Computed values

[r2SCAN] rock-salt NbC in Fm-3m: cell volume per atom = 11.2 Å³/atom; vs lab value: volume = 11.16 Å³/atom (diffraction)
[PBEsol] SrPbZrOsO6 in I-4: cell volume per atom = 13.1 Å³/atom
[PET-MAD-S 1.6+D3(BJ) (machine-learned potential)] SiPCl in P1: cell volume per atom = 26.0 Å³/atom
[PBE+U] Cs3RbCo2O5 in C2/c: cell volume per atom = 22.4 Å³/atom
[PET-OMAD-S (machine-learned potential)] TiSi in Cmmm, (100) in-plane biaxial strain of -2.4%: cell volume per atom = 13.8 Å³/atom
[PBE] Mg5HgSe2Te4 in P3m1: cell volume per atom = 32.2 Å³/atom
[rev-vdW-DF2] SnTe in Pnma: cell volume per atom = 32.1 Å³/atom; vs lab value: SnTe (Fm-3m): volume = 31.45 Å³/atom (diffraction)
[PET-MAD-S 1.6 (machine-learned potential)] Ti3NiSi4 in Pmm2: cell volume per atom = 14.1 Å³/atom
[PW91] AgCuNiSn in F-43m, (001) in-plane biaxial strain of +1%: cell volume per atom = 15.5 Å³/atom
[PBE+D3(BJ)] SnSeTe in P3m1: cell volume per atom = 27.1 Å³/atom
[PBEsol] LaNi2Ge2 in I4/mmm: cell volume per atom = 16.9 Å³/atom
[SevenNet-0 (machine-learned potential)] Nd2S3 in P-3m1: cell volume per atom = 25.6 Å³/atom